Compound & Symmetry & System & Method & Remark & Result & experimental value \\
\hline
O8 Ti3 W1 & C2/m, monoclinic & (001) biaxial strain, ε$_∥$ = +2%, ε$_⊥$ = 0 & r2SCAN & doubtful: the average over energy may be far from the value at the Fermi level itself, and can even change the other way & DOS within ~0.4 eV of E$_F$ 0.380 states/eV per atom; spin polarisation in the vicinity of the Fermi level 66.22 % & - \\
alpha-magnesium metal & - & - & LAK & - & lowest zone-centre optic mode frequency (negative when imaginary) 140.3 cm^-1 & - \\
Al1 In2 O6 Sc1 & R3, rhombohedral & - & PBE & - & m$_e$* 0.30 m_0 & - \\
Hf2 O6 Sn1 & P-3m1, trigonal & - & PBE & - & m$_e$* 0.60 m_0 & - \\
zinc-blende silicon carbide & - & +1.5% biaxial strain parallel to (001) & r2SCAN & - & hole effective mass m$_h$* harmonically averaged over directions 0.494 m_0; strain energy 5.909 meV atom⁻¹; average of the two in-plane principal stresses (tension taken as positive) 6.546 GPa & unstrained SiC (3C, F-43m): hole mass = 0.45 m_e \\
Se5 Te3 W4 & P3m1, trigonal & - & LDA & - & calculated band-gap energy 0.52 eV & - \\
cubic perovskite yttrium orthoaluminate & - & 5 GPa & HSE06@PBE & - & calculated lowest direct bandgap 5.410 eV & - \\
TiMoCr2 & Fm-3m & - & PET-OMat-S (machine-learned potential) & - & lowest zone-centre optic mode frequency (negative when imaginary) 217.6 cm^-1 & - \\
Cd3 Mn1 Se4 & Pmm2, orthorhombic & - & PBE & doubtful: it includes the strain energy of another functional's geometry & heat of formation -0.54 eV per atom & - \\
Mo1 N2 Ti1 & P-3m1, trigonal & 5 GPa & PBEsol & - & DOS within ~0.2 eV of E$_F$ 0.258 states/eV per atom & - \\
Ti$_2$CH & R-3m, rhombohedral & - & PBEsol & - & volume 9.7 Å3/atom & - \\
wurtzite CdO & P63mc & - & HSE06 & - & calculated band-gap energy 1.12 eV & CdO (Fm-3m): optical gap = 2.3 eV \\
WRuIr2O8 & Pmmm & - & PBEsol & doubtful: it includes the strain energy of another functional's geometry & heat of formation -1.20 eV per atom & - \\
Mg1 S2 Sr1 & R-3m, rhombohedral & +1% strain applied along the [11-20] axis & PET-MAD-S 1.6 (machine-learned potential) & - & volume 22.4 Å3/atom & - \\
In4 P1 Sb3 & P-43m, cubic & - & LDA & without LO-TO splitting & highest phonon wavenumber at q = 0 (without LO–TO splitting) 282 cm^-1 & - \\
N3 Sc2 Y1 & P-3m1, trigonal & 12 GPa & SCAN & - & calculated lowest direct bandgap 0.994 eV & - \\
Bi2 Pb1 Se4 & - & 2D form, in-plane uniaxial ε = +1%, ⊥ shortest lattice translation & r2SCAN & - & m$_e$* 0.13 m_0 & - \\
Mg1 N4 Si2 Zn1 & Pc, monoclinic & -1% biaxial strain parallel to (001) & PET-MAD-S 1.6+D3(BJ) (machine-learned potential) & - & strain energy 2.264 meV atom⁻¹; average of the two in-plane principal stresses (tension taken as positive) -3.472 GPa & - \\
Ge1 Mo1 Si3 W1 & Pm, monoclinic & -2% biaxial strain parallel to (001) & PBEsol & - & a-axis length 6.325 Å; cell length b 3.160 Å; length of lattice vector c 7.984 Å; density 9.089 g/cm³; mean nearest-neighbor separation 2.575 Å; shortest W nearest-neighbour distance 2.563 Å & - \\
thortveitite-type indium disilicate & - & 12 GPa & GW (G₀W₀@PBEsol) & - & calculated lowest direct bandgap 5.554 eV & - \\
Co1 Cu1 & P2/m, monoclinic & - & PBEsol & - & volume 10.9 Å3/atom & - \\
Re2 S6 W1 & - & 2D form & PBE & - & CBM depth below vacuum 4.29 eV & - \\
SiO2 & Cc & -3.6% uniaxial strain along [010], other dimensions held & PBEsol & - & strain energy 4.328 meV atom⁻¹; axial stress under uniaxial loading (tensile positive) -2.185 GPa & - \\
Cr1 N2 Ti1 & R-3m, rhombohedral & - & LDA & doubtful: it includes the strain energy of another functional's geometry & configurational energy (P4/mmm ordering taken as zero) -14.97 meV atom⁻¹ & - \\
α-sodium molybdate & - & +0.75% biaxial strain parallel to (111) & PBE & - & a-axis length 9.246 Å; density 3.461 g/cm³; mean nearest-neighbor separation 1.972 Å; shortest Na nearest-neighbour distance 2.426 Å; first-shell Na bond distance (max.) 2.447 Å; lattice strain perpendicular to the (111) planes -0.556 % & unstrained Na2MoO4 (cubic, H1_1 type, Fd-3m): density = 3.6 g/cm³; unstrained Na2MoO4 (spinel, Fd-3m): a = 9.108 Å (298 K) \\
Ga1 N6 Sc5 & P-6m2, hexagonal & - & PBE & - & m$_e$* 0.54 m_0 & - \\
Sc2O3 & R-3 & - & PBEsol & - & volume 12.2 Å3/atom & Sc2O3 (Ia-3): volume = 11.89 Å³/atom (296 K, diffraction) \\
Ga1 In1 Se1 Te1 & P2/m, monoclinic & 1 GPa & PBE & - & DOS within ~0.4 eV of E$_F$ 0.387 states/eV per atom & - \\
rhenium ditelluride & - & 2D form & revPBE & - & DOS within ~0.2 eV of E$_F$ 0.668 states/eV per atom & - \\
Co1 Mn1 Ni1 Pd1 & Pmmm, orthorhombic & - & PET-OMat-S (machine-learned potential) & without LO-TO splitting & highest phonon wavenumber at q = 0 (without LO–TO splitting) 254 cm^-1 & - \\
C1 Ge7 & P3m1, trigonal & - & LDA & doubtful & DOS within ~0.2 eV of E$_F$ 0.095 states/eV per atom & - \\
Mg1 O2 Zn1 & P3m1, trigonal & +1% biaxial strain parallel to (0001) & PBE0@PBE & - & calculated lowest direct bandgap 4.188 eV & Mg1 O2 Zn1 (alloy, P63mc): band gap = 4.5 eV (film) \\